Computed values

We ran r²SCAN on the point defect Ir_Rh (site 1 of 5) in tetragonal Rh-Co-Ni compound Rh12CoNi3 (space group P4/mmm) (Ir doping level: 8.33%) and found that its cell parameter a is 3.747 Å, its unit-cell parameter c is 15.01 Å, its ⟨d_NN⟩ (dopant site, 12-fold coordination) is 2.650 Å and its lattice volume change on a per-atom basis is 0.118 %.
When the point defect Re_Mo in orthorhombic titanium molybdenum silicide Ti3MoSi4 (space group Pmmm) (1 out of 4) is calculated with r²SCAN, the cell parameter a is 3.492 Å, the unit cell dimension b is 4.378 Å, the unit-cell parameter c is 7.510 Å, the ⟨d_NN⟩ (dopant site, 12-fold coordination) is 2.740 Å and the lattice volume change on a per-atom basis is -0.314 %.
When monoclinic Ti-Ru-Pt-Al compound Ti2Ru4PtAl3 (space group Cm) is calculated with r²SCAN, the cell parameter a is 7.417 Å, the unit cell dimension b is 4.282 Å and the unit-cell parameter c is 9.068 Å.
When the point defect In_Ca in trigonal strontium calcium oxide SrCa2O3 (space group P-3m1) (1 out of 8) is calculated with r²SCAN, the cell parameter a is 3.496 Å, the unit-cell parameter c is 8.564 Å, the ⟨d_NN⟩ (dopant site, 6-fold coordination) is 2.493 Å and the lattice volume change on a per-atom basis is 0.831 %.
When Li substituting for Ta in Ba2LaTaO6 (space group R-3) (1 in 4) is calculated with r²SCAN, the cell parameter a is 6.167 Å, the unit-cell parameter c is 14.76 Å, the ⟨d_NN⟩ (dopant site, 6-fold coordination) is 2.149 Å and the lattice volume change on a per-atom basis is 0.013 %.
When the point defect Co_Pt (site 1 of 3) in monoclinic platinum palladium silicide PtPdSi (space group Pm) (1 out of 12) is calculated with r²SCAN, the cell parameter a is 6.351 Å, the unit cell dimension b is 3.572 Å, the unit-cell parameter c is 6.471 Å, the ⟨d_NN⟩ (dopant site, 4-fold coordination) is 2.298 Å and the lattice volume change on a per-atom basis is -1.059 %.
When tetragonal Ag-In-Sn compound Ag14InSn (space group P4/mmm) is calculated with r²SCAN, the cell parameter a is 5.986 Å and the unit-cell parameter c is 8.012 Å.
When the point defect Pt_Si in A15 Nb3Si (space group Pm-3n) (1 out of 8) is calculated with r²SCAN, the cell parameter a is 5.109 Å, the ⟨d_NN⟩ (dopant site, 12-fold coordination) is 2.896 Å and the lattice volume change on a per-atom basis is 0.612 %.
When tetragonal Cs2TeCl4Br2 (space group I4/mmm) is calculated with r²SCAN, the cell parameter a is 7.660 Å and the unit-cell parameter c is 10.59 Å.
We ran r²SCAN on the point defect Ti_Cr in rhombohedral potassium chromium sulfide KCrS2 (space group R3m) (1 out of 7) and found that its cell parameter a is 3.646 Å, its unit-cell parameter c is 21.55 Å, its ⟨d_NN⟩ (dopant site, 6-fold coordination) is 2.508 Å and its lattice volume change on a per-atom basis is 0.909 %.
When orthorhombic indium gallium phosphide InGa2P3 (space group Pmn2_1) is calculated with r²SCAN, the cell parameter a is 3.954 Å, the unit cell dimension b is 11.94 Å and the unit-cell parameter c is 5.586 Å.
When S substituting for Cl in Cs2SeF4Cl2 (space group I4/m) (1 in 8) is calculated with GGA-PBEsol, the cell parameter a is 7.226 Å, the unit-cell parameter c is 9.802 Å, the average distance from the dopant atom to the nearest neighboring atom is 2.138 Å and the lattice volume change on a per-atom basis is 0.030 %.
We ran GGA-PBEsol on cubic V-Mn-Fe-Al compound VMnFeAl (space group F-43m) and found that its cell parameter a is 5.686 Å.
We ran r²SCAN on Hf substituting for Zr (next to 12 Zr) in MgZr3 (space group P4/mmm) (1 in 27) and found that its cell parameter a is 3.156 Å, its unit-cell parameter c is 9.271 Å, its ⟨d_NN⟩ (dopant site, 12-fold coordination) is 3.152 Å and its lattice volume change on a per-atom basis is -0.126 %.
We ran r²SCAN on trigonal ordered Hg0.25Zn0.75S0.25Te0.75 (space group P3m1) and found that its cell parameter a is 4.269 Å and its unit-cell parameter c is 14.12 Å.
We ran r²SCAN on Rb substituting for Cs (5-fold site) in Cs3MnO3 (space group P1) (1 in 12) and found that its cell parameter a is 6.977 Å, its unit cell dimension b is 7.351 Å, its unit-cell parameter c is 7.328 Å, its ⟨d_NN⟩ (dopant site, 5-fold coordination) is 2.968 Å and its lattice volume change on a per-atom basis is -1.383 %.
We ran r²SCAN on tetragonal Ta-V-W compound TaV2W3 (space group P4/mmm) and found that its cell parameter a is 3.123 Å and its unit-cell parameter c is 9.378 Å.
We ran r²SCAN on the point defect Sb_Sn in hexagonal Ti-Sn compound Ti2Sn (space group P6_3/mmc) (Sb doping level: 25%) and found that its cell parameter a is 4.733 Å, its unit-cell parameter c is 5.604 Å, its ⟨d_NN⟩ (dopant site, 11-fold coordination) is 2.923 Å and its lattice volume change on a per-atom basis is -0.143 %.
We ran r²SCAN on monoclinic Cu6BaSeTe6 (space group P2) and found that its cell parameter a is 6.948 Å, its unit cell dimension b is 6.968 Å and its unit-cell parameter c is 7.045 Å.
When the point defect Co_Rh in half-Heusler RhScTe (1 out of 8) is calculated with r²SCAN, the cell parameter a is 6.247 Å, the ⟨d_NN⟩ (dopant site, 8-fold coordination) is 2.650 Å and the lattice volume change on a per-atom basis is -1.375 %.
When the point defect Au_Cu in cubic iridium cobalt copper silicide IrCoCuSi (space group F-43m) (1 out of 8) is calculated with r²SCAN, the cell parameter a is 5.763 Å, the ⟨d_NN⟩ (dopant site, 8-fold coordination) is 2.581 Å and the lattice volume change on a per-atom basis is 2.123 %.
When monoclinic magnesium zinc oxide Mg2ZnO3 (space group P2/m) is calculated with GGA-PBEsol, the cell parameter a is 5.181 Å, the unit cell dimension b is 2.996 Å, the unit-cell parameter c is 7.327 Å, the crystallographic density D_x is 4.731 g/cc, the mean nearest-neighbour (NN) spacing is 2.103 Å and the conventional unit cell angle β is 90.04 deg.
We ran r²SCAN on the point defect Sb_Sn in trigonal La-Pd-Ni-Sn compound La3Pd2NiSn3 (space group P31m) (1 out of 9) and found that its cell parameter a is 7.703 Å, its unit-cell parameter c is 4.113 Å, its ⟨d_NN⟩ (dopant site, 12-fold coordination) is 3.210 Å and its lattice volume change on a per-atom basis is 0.259 %.
When Gd substituting for Ba (site 1 of 2) in BaTiO3 (space group C2221) (1 in 6) is calculated with GGA-PBEsol, the cell parameter a is 5.692 Å, the unit cell dimension b is 9.799 Å, the unit-cell parameter c is 13.84 Å and the lattice volume change on a per-atom basis is -1.201 %.
We ran r²SCAN on rhombohedral Zr-V-Al compound Zr2V3Al (space group R-3m) and found that its cell parameter a is 5.083 Å and its unit-cell parameter c is 13.58 Å.
When tetragonal La-Y-In compound La12Y3In (space group P4/mmm) is calculated with r²SCAN, the cell parameter a is 5.177 Å and the unit-cell parameter c is 21.09 Å.
We ran r²SCAN on the point defect Zn_Cd (site 5 of 6) in monoclinic Cd6Se5Te (space group Pm) (1 out of 12) and found that its cell parameter a is 7.551 Å, its unit cell dimension b is 4.363 Å, its unit-cell parameter c is 10.68 Å, its ⟨d_NN⟩ (dopant site, 4-fold coordination) is 2.503 Å and its lattice volume change on a per-atom basis is -1.918 %.
We ran r²SCAN on NiAgS4 (space group P2/c) and found that its cell parameter a is 7.716 Å, its unit cell dimension b is 3.980 Å and its unit-cell parameter c is 8.436 Å.
We ran r²SCAN on Ti substituting for Hf in HfZrV4 (space group F-43m) (1 in 4) and found that its cell parameter a is 7.288 Å, its ⟨d_NN⟩ (dopant site, 16-fold coordination) is 3.007 Å and its lattice volume change on a per-atom basis is -0.911 %.
When Na substituting for Ge in GeBi2Te4 (space group R-3m) (1 in 4) is calculated with r²SCAN+rVV10, the cell parameter a is 4.348 Å, the unit-cell parameter c is 41.45 Å, the ⟨d_NN⟩ (dopant site, 6-fold coordination) is 3.081 Å and the lattice volume change on a per-atom basis is -0.648 %.
We ran GGA-PBEsol on orthorhombic PtSi (space group Pnma) and found that its cell parameter a is 5.585 Å, its unit cell dimension b is 3.608 Å and its unit-cell parameter c is 5.913 Å. Experiment gives it a = 5.595, b = 3.603, c = 5.932 Å (diffraction, on the paper's own axes).
When rhombohedral Sr2SbBr (space group R-3m) is calculated with r²SCAN, the cell parameter a is 4.804 Å and the unit-cell parameter c is 22.27 Å.